| compound | symmetry | system | theory | result | expt. |
|---|---|---|---|---|---|
| InAl4N5 | Imm2 | - | GGA-PBEsol | frequency of the lowest Γ-point optical mode (negative values denote imaginary frequencies) 122.6 1/cm; ⟨ε<sub>∞</sub>⟩ 5.197; isotropic average of the lattice thermal conductivity tensor at 300 K 76.92 W/m·K; κ<sub>l</sub>,avg (300 K, no isotope scattering) 77.18 W/m·K; static refractive index n(0) averaged over directions 2.280 | Al0.8In0.2N (alloy, P63mc): electronic permittivity 4.8 (film, along c, 300 K, spectroscopic ellipsometry) |
| monoclinic seleninyl difluoride (SeOF<sub>2</sub>) | P2<sub>1</sub>/m | at 4 gigapascals | r²SCAN+D3(BJ) | frequency of the lowest Γ-point optical mode (negative values denote imaginary frequencies) 89.65 1/cm | - |
| tetragonal PdNiCo<sub>2</sub>Zr<sub>8</sub> | P422 | - | r²SCAN | frequency of the lowest Γ-point optical mode (negative values denote imaginary frequencies) 75.36 1/cm | - |
| Co4N | Pm-3m | -2% uniaxial strain along [111] | r²SCAN | frequency of the lowest Γ-point optical mode (negative values denote imaginary frequencies) 126.3 1/cm | - |
| RbClF | I4/mmm | - | r²SCAN | frequency of the lowest Γ-point optical mode (negative values denote imaginary frequencies) 43.95 1/cm | - |
| Ge3C | R3m | - | PET-OMat-S (machine-learned potential) | frequency of the lowest Γ-point optical mode (negative values denote imaginary frequencies) 87.31 1/cm | - |
| rhombohedral ordered ZnAl<sub>0.5</sub>Ga<sub>1.5</sub>O<sub>4</sub> | R-3m | - | r²SCAN | frequency of the lowest Γ-point optical mode (negative values denote imaginary frequencies) 134.0 1/cm; ⟨ε<sub>∞</sub>⟩ 3.682; static refractive index n(0) averaged over directions 1.919; extraordinary minus ordinary refractive index -0.021 | - |
| tetragonal ordered Na<sub>0.5</sub>Li<sub>1.5</sub>Se | P-4m2 | - | GGA-PBEsol | frequency of the lowest Γ-point optical mode (negative values denote imaginary frequencies) 93.33 1/cm; ⟨ε<sub>∞</sub>⟩ 4.283; static refractive index n(0) averaged over directions 2.070; extraordinary minus ordinary refractive index -0.002 | - |
| wurtzite indium monoantimonide | - | +0.75% strain applied along the [0001] axis | GGA-PBEsol | frequency of the lowest Γ-point optical mode (negative values denote imaginary frequencies) 29.10 1/cm | - |
| hexagonal InScSe<sub>2</sub> | P6<sub>3</sub>/mmc | keeping the ScInS<sub>2</sub> lattice | r²SCAN | frequency of the lowest Γ-point optical mode (negative values denote imaginary frequencies) 49.69 1/cm | - |
| monoclinic K<sub>2</sub>H<sub>2</sub>SSe | Pm | - | SevenNet-l3i5 (machine-learned potential) | frequency of the lowest Γ-point optical mode (negative values denote imaginary frequencies) 59.86 1/cm | - |
| tetragonal Tl<sub>2</sub>HSCl | P4mm | - | LDA | frequency of the lowest Γ-point optical mode (negative values denote imaginary frequencies) -303.7 1/cm | - |